First-principles data

We ran LAK on Li2PbSe3 in Imm2 and found that its volume is 27 Å³ per atom.

We ran DFT (PBEsol) on Be2LiNaSb2 in P-3m1 and found that its volume is 19 Å³ per atom.

Experimentally, NiAl (Pm-3m) has a volume of 11.96 Å³/atom (diffraction). We ran LAK on CsCl-type nickel monoaluminide and found that its volume is 12 Å³ per atom.

When SrO2 (I4/mmm) is measured, the volume is 13.76 Å³/atom (diffraction). We ran MACE-MPA-0 (machine-learned potential) on strontium peroxide (SrO2) in Cmcm (remark: doubtful: it relaxed to a cell whose proportions differ from the given one's by over 8%) and found that its volume is 17 Å³ per atom.

We ran r2SCAN meta-GGA on In4AlSb5 in I-4m2 and found that its volume is 34 Å³ per atom.

We ran HSE06 hybrid DFT on SnS2 in Fd-3m and found that its volume is 24 Å³ per atom.

When Ta5W in Cmmm is calculated with EAM (force field), the volume is 18 Å³ per atom.

We ran r2SCAN meta-GGA on Mg2SrN2 in P-3m1 and found that its volume is 14 Å³ per atom.

When Zr4SiGe3Te2Se2 in Fmm2 is calculated with r2SCAN meta-GGA, the volume is 21 Å³ per atom.

When Ti2PtHfS8 in P3m1 is calculated with rVV10, the volume is 20 Å³ per atom.

We ran DFT (PBEsol) on Cd3HgS3Te in Pmm2 and found that its volume is 27 Å³ per atom.

When InGeAsS in P3m1 is calculated with r2SCAN+D3(BJ), the volume is 25 Å³ per atom.

When PdBaO3 in P6_3/mmc is calculated with r2SCAN meta-GGA, the volume is 15 Å³ per atom.

We ran DFT (PBEsol) on Al2GaInO6 in R-3 and found that its volume is 11 Å³ per atom.

We ran rev-vdW-DF2 on gamma-indium monoselenide in R3m (-0.8% uniaxial strain along [11-20]) and found that its volume is 30 Å³ per atom.

We ran HSE06 hybrid DFT on TaScBa2O6 in P4/mmm and found that its volume is 14 Å³ per atom.

We ran DFT-LDA on ZnMgSe2 in P-4m2 and found that its volume is 24 Å³ per atom.

When WSeCl4 in P-1 is calculated with HSE06+D3(BJ), the volume is 26 Å³ per atom.

We ran SG4 on Ca2Zn2SiAl in P-6m2 and found that its volume is 21 Å³ per atom.

We ran DFT (PBEsol) on Al4CuPdCa2 in Amm2 and found that its volume is 19 Å³ per atom.

We ran SevenNet-l3i5 (machine-learned potential) on BaO4Br2 in Ccce and found that its volume is 22 Å³ per atom.

When MoHfC2 in P6_3/mmc is calculated with DFT (PBEsol), the volume is 11 Å³ per atom.

We ran HSE06 hybrid DFT on YZnCuSi2 in I-4m2 and found that its volume is 16 Å³ per atom.

When Au4Zn3Ca in P4/mmm is calculated with DFT (PBEsol), the volume is 17 Å³ per atom.

As measured, MgS (Fm-3m) has a volume of 17.61 Å³/atom (diffraction). When magnesium sulphide (MgS) in F-43m is calculated with HSE06 hybrid DFT, the volume is 23 Å³ per atom.

When InHf2N in P6_3/mmc (+3% biaxial strain in the (11-20) plane) is calculated with MS-B86bl, the volume is 17 Å³ per atom.

When Ga5PSb4 in R3m is calculated with PET-OMat-S (machine-learned potential), the volume is 28 Å³ per atom.

When LuHg2AgSe2S2 in Cm is calculated with r2SCAN meta-GGA, the volume is 27 Å³ per atom.

When dimanganese nitride (Mn2N) in P6_3/mmc (+2.4% biaxial strain in the (0001) plane) is calculated with HSE12s, the volume is 9 Å³ per atom.

When Ti2Zr2AsSb in I4mm is calculated with DFT (PBEsol), the volume is 19 Å³ per atom.

We ran MACE-MPA-0 (machine-learned potential) on Ga3AlIn2Sb6 in P1 and found that its volume is 32 Å³ per atom.

We ran vdW-DF3-opt2 on RhKSe2 in R-3m and found that its volume is 23 Å³ per atom.